{"formula": "NbS2Cl2", "sg": "C2/m", "measured": "a = 6.278, b = 11.091, c = 6.693 Å (crystal structure determination, on the paper's own axes)", "xc": "DFT (PBE)", "remark": "it relaxed far from the starting structure", "lattice constant a [Å]": 6.363, "lattice constant b [Å]": 11.185, "lattice constant c [Å]": 7.997, "cell angle β [degrees]": 111.44}
{"formula": "monoclinic CuF2", "sg": "P21/c", "measured": "volume = 11.45 Å³/atom (diffraction)", "xc": "r2SCAN+D4", "volume [Å³ per atom]": 11}
{"formula": "FeB-type YNi", "sg": "Pnma", "measured": "a = 7.12 Å (single crystal, single-crystal rotation and Weissenberg X-ray photographs, on the paper's own axes)", "xc": "r2SCAN+D4", "lattice constant a [Å]": 7.156, "lattice constant b [Å]": 4.071, "lattice constant c [Å]": 5.468}
{"formula": "Lu5Si3", "sg": "P63/mcm", "xc": "PBE+D3", "energy of formation [eV per atom]": -0.7}
{"formula": "tephroite (Mn2SiO4)", "measured": "ordered moment = 2.56 μB (tephroite, single crystal, for Mn, 20 K, M1 site, antiferromagnetic component, in applied magnetic field, polarized neutron diffraction)", "xc": "r2SCAN+rVV10", "spin moment of Mn [μB]": 4.20}
{"formula": "InF3", "sg": "R-3c", "case": "on the r2SCAN structure", "measured": "band gap = 8.2 eV", "xc": "hybrid DFT (HSE06)", "calculated least direct gap [eV]": 6.47}
{"formula": "InCl3", "sg": "C2/m", "measured": "formation enthalpy = -128.5 kcal/mol (298 K)", "xc": "DFT (PBE)", "energy of formation [eV per atom]": -1.2}
{"formula": "NaBaP3O9", "sg": "P212121", "case": "with r2SCAN cell and atomic positions", "xc": "HSE06 with spin-orbit coupling", "calculated band gap [eV]": 7.5}